DFT results

Compound  Space group  System  Functional  Remark  Average volume per atom [Å³ per atom]  measured
Na2ZnSiSe4  I-4, #82  under 2 GPa  PBEsol  -  23.3  -
WC-type vanadium monocarbide  -  -  WC  -  9.1  VC (Fm-3m): volume 9.14 Å³/atom (diffraction)
NbAg2  Immm, #71  -  HISS  -  17.1  -
A-type plutonium(III) oxide  -  -  LDA+U  -  14.1  volume 15.10 Å³/atom (diffraction)
CdBi2O6  P-31m  -  r²SCAN  -  14.2  CdBi2O6 (P321): volume 13.93 Å³/atom (diffraction)
PtZn2Ge  P6_3/mmc, #194  biaxial ε_∥ = +1.5%, (0001) plane  PBEsol  -  16.1  -
Mn6GaGe  P4/mmm, #123  biaxial ε_∥ = +2%, (100) plane  PBEsol  -  12.1  -
Y2Pd3ZnSi4  P-4m2, #115  -  PBEsol  -  16.7  -
KMg4Bi3  P4/mmm  -  TM  -  30.7  -
TaRh2B4  Immm, #71  -  SevenNet-0 (machine-learned potential)  doubtful: it relaxed to a cell whose proportions differ from the given one's by over 8%  9.8  -
VGa  Cmcm, #63  -  PET-MAD-S 1.6 (machine-learned potential)  -  14.0  -
Cu3Se2  R32, #155  biaxial ε_∥ = +1.2%, (0001) plane  PBEsol  -  16.3  unstrained Cu3Se2 (P-421m): volume 17.54 Å³/atom (diffraction)
Pt7AlGe2  I4/mmm  -  PET-OMat-S (machine-learned potential)  -  16.3  -
HfTe  P-6m2, #187  -  MACE-MPA-0 (machine-learned potential)  -  23.1  -
2H-InAgO2  P63/mmc  -  HSE06  -  14.8  InAgO2 (R-3m): volume 14.63 Å³/atom (diffraction)
GdKS2  R-3m  -  PBEsol  -  25.6  volume 26.20 Å³/atom (303 K, diffraction)
BaCaPH  P6_3mc, #186  -  MACE-MPA-0 (machine-learned potential)  -  26.6  -
SrTiV2O8  P-3m1  started as P-3m1  PET-MAD-S 1.6+D3(BJ) (machine-learned potential)  -  14.4  -
TiTaGe2Si2  F222, #22  -  vdW-DF3-opt2  -  15.1  -
Ta4Nb2C3  P3m1  -  r2SCAN+rVV10  -  13.8  -
WIr5  Amm2, #38  -  PET-MAD-S 1.6 (machine-learned potential)  -  14.5  -
Pt3Ni  P4/mmm, #123  +1.6% strain applied along the [001] axis  PBEsol  -  14.0  -
Y2WCo2  Immm  -  BEEF-vdW  -  18.9  -
W2SnS5Te  Cm, #8  -  PET-MAD-S 1.6+D3(BJ) (machine-learned potential)  doubtful: it relaxed to a cell whose proportions differ from the given one's by over 8%  21.3  -